formula & space group & system & functional & calculated bandgap [eV] & observed \\
\hline
zinc blende GaSb & - & +0.75% [111] uniaxial strain & PBE0 & 1.5 & unstrained GaSb (F-43m): band gap = 0.8 eV (80 K, optical absorption edge) \\
NaS4I & I41/amd & - & HSEsol & 0.0 & - \\
LiBaF3 & Pm-3m & at 2 GPa & PBE0@PBE & 9.7 & LiBaF3 (Pm-3m) at ambient pressure: band gap = 9.8 eV \\
PTa & P-6m2, no. 187 & - & SCAN & 0.0 & PTa (I41md): band gap = 0 eV (metallic, no gap) \\